DFT results

BaBe13 (Fm-3c), face: (1 0 0)
functional: r²SCAN
average surface energy of the equilibrium crystal shape: 1.43 J m⁻²
Wulff area fraction of the main facet family: 68 %
degree of flatness of the equilibrium particle shape: 1
elongation ratio of the Wulff shape: 1
sphericity (Wulff construction): 0.90
energy of formation for a particle 5 nanometres in size: 0.162 eV/atom

monoclinic SnCu16Si7O24 (Pm)
functional: B3LYP
enthalpy of formation: -1.62 eV/atom

tetragonal AlLa5S4 (I4/m)
functional: GGA-PBEsol
calculated density: 5.48 g/cm3
decomposition energy ΔEd (compound minus competing phases): 93 meV atom⁻¹
electronic density of states at the Fermi level N(EF): 0.44 per eV per atom

orthorhombic Cd3Cs2S4 (Ibam)
functional: r2SCAN+rVV10
enthalpy of formation: -1.07 eV/atom

rhombohedral TlO2H (R3m)
functional: HSE06
computed minimum vertical gap between the valence and conduction bands: 1.76 eV

orthorhombic MgK2Br4 (Pbam)
functional: r2SCAN+rVV10
calculated density: 3.24 g/cm3
cohesion energy: 3.22 eV/atom

orthorhombic Pd3YBa (Immm)
functional: r²SCAN
magnetization M: 0.00 μB/atom

(1 0 2) orthorhombic CoWSi surface (Ama2), spin-unpolarized
functional: r²SCAN
surface energy γ: 3.14 J m⁻²

(11-23) rhombohedral C8O15S surface (R3)
functional: r2SCAN+rVV10
surface energy γ: 0.11 J m⁻²

tetragonal Al5BeIr8Cs2Ge2 (I4/mmm)
functional: r2SCAN+rVV10
compression modulus: 61 GPa

PbI2 (Cccm)
functional: HSE06
computed minimum vertical gap between the valence and conduction bands: 2.40 eV
lab value: PbI2 (P-3m1): band gap 2.5 eV

tetragonal ordered Mg0.5Hg0.5S (P-4m2)
functional: DD-r2SCANH with spin-orbit coupling
DD-r²SCANH direct–fundamental gap difference Eg,dir − Eg: 0.00 eV

(0 1 0) CrB-type molybdenum monoboride surface
functional: r²SCAN
work function Φ: 4.60 eV

Fe3Ga2 (P4/mmm), (001) surface
functional: r²SCAN
work function Φ: 4.53 eV

CdGaSbS (R3m)
functional: r2SCAN+rVV10
shear modulus G: 26 GPa
elastic modulus (E): 68 GPa

orthorhombic Cs6C32Te9 (Imm2)
functional: r2SCAN+rVV10
calculated density: 3.90 g/cm3
cohesion energy: 6.08 eV/atom
electronic density of states at the Fermi level N(EF): 0.104 per eV per atom

Ca4AlSi3 (Imm2)
functional: r²SCAN
compression modulus: 52 GPa

CaAl3SiN5 (P21), (100) surface
functional: r²SCAN
surface energy γ: 1.74 J m⁻²

tetragonal Pb2RhRuSc4 (P4/mmm)
functional: r²SCAN
magnetization M: 0.00 μB/atom

cubic ZnAu2Sc (Fm-3m)
functional: r²SCAN
magnetization M: 0.00 μB/atom

orthorhombic CoCr2B2 (Cmmm)
functional: r²SCAN
computed energy gap: 0.00 eV

orthorhombic CuAlTe2 (copper aluminum telluride) (Pmc21)
functional: r²SCAN
shear modulus G: 27 GPa
elastic modulus (E): 69 GPa

tetragonal thallium indium telluride
functional: r²SCAN
enthalpy of formation: -0.49 eV/atom

Zr6TlAl6C9Sb2 (P-3m1)
functional: r2SCAN+rVV10
atomic volume: 14.6 Å3/atom

orthorhombic Pd7Ca5O12 (Pmma)
functional: r2SCAN, harmonic
lowest optical phonon frequency ω_opt(Γ) in r2SCAN (< 0 if imaginary): 61 1/cm
ω_max(Γ) (r2SCAN, no LO-TO splitting): 584 1/cm
lowest r2SCAN phonon frequency at zone-boundary points q = G/2 (negative if imaginary): 35 1/cm
largest-magnitude imaginary frequency in the r2SCAN phonon spectrum (shown as negative, 0 if none): 0 1/cm
highest phonon frequency calculated with r2SCAN: 584 1/cm
centre of gravity of the r²SCAN vibrational density of states: 313 1/cm

Ti2GeSi3 (Amm2)
functional: r²SCAN
enthalpy of formation: -0.49 eV/atom

monoclinic MgY3ONSe3 (P21/m)
functional: HSE06
computed energy gap: 1.60 eV

orthorhombic Sc2CaO3F (Cmcm)
functional: GGA-PBEsol
computed energy gap: 0.00 eV

hexagonal Bi2O3 (bismuth trioxide) (P63mc), spin-unpolarized
functional: r²SCAN
atomic volume: 15.2 Å3/atom
lab value: Bi2O3 (P-421c): volume 16.88 Å³/atom (diffraction)

tetragonal Sn2TiO6 (P-421m)
functional: HSE06
atomic volume: 11.4 Å3/atom

Ca9As2S6 (P-31m)
functional: r²SCAN
enthalpy of formation: -2.08 eV/atom

LiLa2NiO6 (R-3)
functional: r²SCAN
enthalpy of formation: -2.50 eV/atom